Simulation summary

According to PBE0, chalcanthite (CuSO$_4$·5H$_2$O) has a magnetization M of 0.05 μB/atom.
At the revTPSS level, HoRh (Pm-3m) (remark: 4f moments left out) shows a magnetization M of 0.00 μB/atom.
According to vdW-DF-cx, L21 Ru$_2$VSi (remark: in its own antiferromagnetic order) has a magnetization M of 0.00 μB/atom.
At the optB88-vdW level, CsCeCdSe3 (Cmcm) (remark: in its own antiferromagnetic order) shows a magnetization M of 0.00 μB/atom.
At the vdW-DF3-opt2 level, TiOBr (Pmmn) shows a magnetization M of 0.00 μB/atom.
According to revPBE+D3, LiEuPSe$_4$ (Ama2) (remark: in its own antiferromagnetic order) has a magnetization M of 0.00 μB/atom.
According to OFR2, NbFeSb (F-43m) has a magnetization M of 0.00 μB/atom.
At the rVV10 level, Eu$_3$S$_4$ (I-43d) shows a magnetization M of 2.71 μB/atom.
Experiment gives CrO2 (P42/mnm) a saturation moment per atom of 0.6667 μB (rutile, powder, 10 K, magnetometry). According to r2SCAN+rVV10, rutile CrO$_2$ has a magnetization M of 0.67 μB/atom.
At the rev-vdW-DF2 level, Fe$_2$MnGa (Fm-3m) (remark: in its own antiferromagnetic order) shows a magnetization M of 0.00 μB/atom.
At the hybrid DFT (HSE06) level, Co$_2$Al$_5$ (P6$_3$/mmc) shows a magnetization M of 0.00 μB/atom.
At the HSEsol level, VCl$_3$ (R-3) shows a magnetization M of 0.50 μB/atom.
At the revPBE level, Cr$_5$Si$_3$ (I4/mcm) shows a magnetization M of 0.00 μB/atom.
At the DFT (PBE) level, Pb$_2$(VO)$_3$(SeO$_3$)$_5$ (Pnma) (remark: in its own antiferromagnetic order) shows a magnetization M of 0.00 μB/atom.
According to optB86b-vdW, rock-salt FeO (remark: in its own antiferromagnetic order) has a magnetization M of 0.00 μB/atom.
According to PBE0, CrS (C2/c) (remark: in its own antiferromagnetic order) has a magnetization M of 0.00 μB/atom.
According to PBE+U, EuVO$_4$ (I4$_1$/amd) has a magnetization M of 1.00 μB/atom.
According to PBE0, Ti$_2$Ga (P6$_3$/mmc) has a magnetization M of 0.31 μB/atom.
At the PBE+U level, SrMn$_2$As$_2$ (P-3m1) (remark: in its own antiferromagnetic order) shows a magnetization M of 0.00 μB/atom.
At the revTPSS level, chalcopyrite AgFeSe$_2$ (remark: in its own antiferromagnetic order) shows a magnetization M of 0.00 μB/atom.
At the revTPSS level, Ce$_3$Al (P6$_3$/mmc) shows a magnetization M of 0.21 μB/atom.
When EuIn2As2 (P63/mmc) is measured, the saturation moment per atom is 1.38 μB (single crystal, in a saturating field, 2 K, magnetization isotherm). According to DFT (LDA), EuIn$_2$As$_2$ (P6$_3$/mmc) has a magnetization M of 1.40 μB/atom.
Experimentally, GdPd3 (Pm-3m) has a saturation moment per atom of 1.75 μB (cubic AuCu3 type, 1.8 K, isothermal magnetisation). According to PBE0, GdPd$_3$ (Pm-3m) has a magnetization M of 1.77 μB/atom.
According to BLYP, trirutile NiTa$_2$O$_6$ (remark: in its own antiferromagnetic order) has a magnetization M of 0.00 μB/atom.